Simulation summary

At the DFT-HSE06 level, Ca2LaScCu2Se6 (Pm) (1 + 1 superlattice) shows a volume of 24 Å³/atom.
According to PET-OMat-S (machine-learned potential), orthorhombic CdHgZn4Se2Te4 (C222) ((1,1) superlattice) has a volume of 27 Å³/atom.
According to r²SCAN+rVV10, trigonal HfNbSeSTe2 (P3m1) ((1,1) superlattice) has a volume of 25 Å³/atom.
According to HISS, rhombohedral In4SeS (R3m) ((1,1) superlattice) has a volume of 26 Å³/atom.
According to DFT-r2SCAN, monoclinic Nb2NiPtGe2 (P2_1/c) ((2,2) superlattice) has a volume of 15 Å³/atom.
At the HISS level, orthorhombic TiAg (Pmma) (remark: doubtful) shows a volume of 18 Å³/atom. When TiAg (P4/mmm) is measured, the volume is 17.17 Å³/atom (diffraction).
At the MACE-MPA-0 (machine-learned potential) level, monoclinic Cs3RbSn4Bi2Sb2 (Pm) ((2,2) superlattice) shows a volume of 42 Å³/atom.
According to DFT-PBEsol, hexagonal TaRuSi (P-6m2) has a volume of 15 Å³/atom.